| Crystal | Symmetry | System | Method | Remark | Result | lab value |
|---|---|---|---|---|---|---|
| Mg2SnSiP4 | I-4, no. 82 | - | MACE-MPA-0 (machine-learned potential) | - | S-wave velocity of the polycrystalline material 3.165 km/s; θD from elastic constants 370.9 K | - |
| CaCu5-type LaNi5 | P6/mmm | neutral Ni vacancy (6-fold site), 36-atom cell | DFT-r2SCAN | - | average DOS within approximately ±0.4 eV of the Fermi level 0.855 states/eV per atom; near-EF spin polarization -53.67 %; net μ_spin per cell 10.25 μB; maximum site-projected spin moment 0.495 μB | - |
| ZrHfSe4 | I-4m2 | (100) surface, 7.9 Å film | DFT-PBEsol | - | E_vac − E_VBM 5.44 eV | - |
| LiAg2Ga | Fm-3m | (110) surface, 9.0 Å film | LDA (VWN) | doubtful: it includes the strain energy of another functional's geometry | surface energy 1.01 J/m2 | - |
| CoAg | P4/nmm | (110) surface, 3.9 Å film | EAM (force field) | - | surface energy 1.37 J/m2 | - |
| Zr3TiRe8 | P3m1, no. 156 | - | AM05 | doubtful: it includes the strain energy of another functional's geometry | excess enthalpy over a mechanical mixture of P63/mmc ZrRe2 and P63/mmc TiRe2 3.408 meV/atom | - |
| GeC (germanium carbide) | Cm, no. 8 | Al_Ge center (site 5 of 5), substitution level 1/15 | DFT-PBEsol | doubtful: it relaxed to a cell whose proportions differ from the given one's by over 8% | substitutional energy 0.28 eV | - |
| Cd3Zn3S5Se | P3m1, no. 156 | - | DFT-PBEsol | - | a-axis length 3.963 Å; c-axis lattice parameter 19.79 Å | - |
| CoCu | P63/mmc | (10-10) surface, 8.5 Å film | RPBE | - | average DOS within approximately ±0.2 eV of the Fermi level 0.912 states/eV per atom; near-EF spin polarization -64.93 %; maximum site-projected spin moment 1.681 μB | - |
| CuPt-ordered InAlP2(11-20) | - | film 8.1 angstroms in thickness | HSE06@PBE | - | calculated bandgap energy 2.18 eV | In0.5Al0.5P (zincblende random alloy, F-43m): smallest direct gap = 2.6 eV (film, low-temperature optical absorption) |
| Sc2AlN3 | I4/mmm | (110) surface, 4.4 Å film | rev-vdW-DF2 | - | E_vac − E_VBM 3.82 eV | - |
| HfZr3C4 | Pm-3m, no. 221 | vanadium on the zirconium site, substitution level 1/12 | DFT-r2SCAN | - | substitutional energy 1.98 eV | - |
| bcc iron | Im-3m, no. 229 | Mn_Fe center, substitution level 1/32 | DFT (LDA) | - | average DOS within approximately ±0.4 eV of the Fermi level 1.029 states/eV per atom; near-EF spin polarization 30.37 %; net μ_spin per cell 66.74 μB; maximum site-projected spin moment 2.246 μB | - |
| InGa2AlSe6 | R3, no. 146 | neutral V_Ga center (site 1 of 2), periodic cell with 30 atoms | DFT-PBEsol | doubtful | average DOS within approximately ±0.4 eV of the Fermi level 0.415 states/eV per atom | - |
| Ti2TaVGe4Si4 | C222, no. 21 | - | PET-OMat-S (machine-learned potential) | - | mean atomic volume 14.9 Å³/atom | - |
| CdMnTe2 | Cmmm, no. 65 | I_Te center (next to 4 Cd and 2 Mn), substitution level 1/16 | DFT-PBE | - | a-axis length 8.476 Å; cell parameter along the b axis 12.01 Å; c-axis lattice parameter 4.232 Å; ⟨dNN⟩ (dopant site, 6-fold coordination) 3.140 Å; volumetric strain based on volume per atom 1.103 % | - |
| germanium-III | - | - | DFT-PBE | - | a-axis length 6.019 Å; c-axis lattice parameter 7.104 Å | a = 5.93, c = 6.98 Å (st12) |
| h-MgO | P63/mmc | (11-20) surface, 10.5 Å film | LAK | - | E_vac − E_VBM 5.63 eV | MgO (Fm-3m): ionisation energy = 9.1 eV (UPS) |
| InAl3C3 | P-6m2, no. 187 | N_C center (5-fold site), doped with 4.76% nitrogen | optB88-vdW | - | average DOS within approximately ±0.4 eV of the Fermi level 0.224 states/eV per atom | - |
| Sn5Sb(0 1 0) | Cm, no. 8 | film 12.1 angstroms in thickness | rev-vdW-DF2 | doubtful: it includes the strain energy of another functional's geometry | surface energy 0.44 J/m2 | - |
| ScFeCl6 | R3, no. 146 | two-dimensional structure, 1 layer thick | LAK | - | EA 6.40 eV | - |
| OsSe2 | - | (001) film, about 9 Å thick, with Te for the outermost Se | DFT-PBE | - | E_vac − E_VBM 4.45 eV | - |
| MnP | - | (001) film, about 9 Å thick, with B for the outermost P | DFT-PBE | - | average DOS within approximately ±0.2 eV of the Fermi level 0.772 states/eV per atom; near-EF spin polarization -26.96 %; maximum site-projected spin moment 1.912 μB | - |
| γ-CuTi-type ZrAg(1 1 0) | - | film 9.7 angstroms in thickness | DFT-r2SCAN | - | work function 4.17 eV | - |